Simulation summary

4H-CSi, biaxial ε∥ = -1%, (101̄0) plane / r2SCAN (remark: without LO-TO splitting) / top zone-centre optical mode 950 cm^-1 [observed: unstrained CSi (3-layer polytype, F-43m): highest zone-centre phonon 795 cm⁻¹ (Raman)]
orthorhombic K₂O₂Pd (Cmc2₁) / PBEsol (remark: without LO-TO splitting) / top zone-centre optical mode 529 cm^-1